Computed values

Within DFT-LDA, the (010) AuAl surface (space group P21/m) (d_slab = 3.5 Å) is found to have a WF of 4.4 eV.
Within optB88-vdW, Pb(Sb) (site 3 of 4) in a sheet of SnGeSb4Te8 (with 12.5% lead) (remark: doubtful) is found to have a WF of 4.8 eV.
the (100) TiCoNiSi2 surface (space group I-4m2) (d_slab = 5.4 Å) was studied in DFT (PBE), where its WF equals 4.6 eV.
Within DFT (PBEsol), a thin film exposing the (001) face of CoPtNi (film thickness ca. 13 Å, {0001} surface in the underlying hexagonal setting, Al substitution at the outermost Pt positions) is found to have a WF of 4.6 eV.
Within DFT (PBE), the (100) ordered In0.6Ga0.4 surface (space group I4/mmm) (d_slab = 5.1 Å) is found to have a WF of 4.1 eV.
Within r2SCAN meta-GGA, a two-dimensional crystal of ZrTiSe2Te2 (space group Pm) (1 layer thick) is found to have a WF of 5.0 eV.
Within DFT (PBEsol), the (100) surface of WMoSi4 (space group C2/m) (7.9 Å film) is found to have a WF of 4.5 eV.
Within DFT (PBEsol), the (110) surface of PtPdSi (space group F-43m) (6.1 Å film) is found to have a WF of 5.0 eV.
Within DFT (PBEsol), the (001) surface plane of titanium(II) selenide (TiSe) (space group Pnma) (d_slab = 6.2 Å) is found to have a WF of 4.0 eV.
Within DFT (PBE), a (010) film of TiSi (about 13 Å thick, with Hf for the outermost Ti) is found to have a WF of 3.4 eV.
Within DFT (PBE), the (11-20) surface of PtTe2 (space group P-3m1) (4.1 Å film) is found to have a WF of 4.2 eV. In the lab, PtTe2 (1T, P-3m1) shows a work function of 4.65 eV (single crystal, (001) face, ultraviolet photoelectron spectroscopy).
the (11-20) layered LiMoO2 surface (space group R-3m) (d_slab = 6.9 Å) was studied in DFT (PBEsol), where its WF equals 3.5 eV.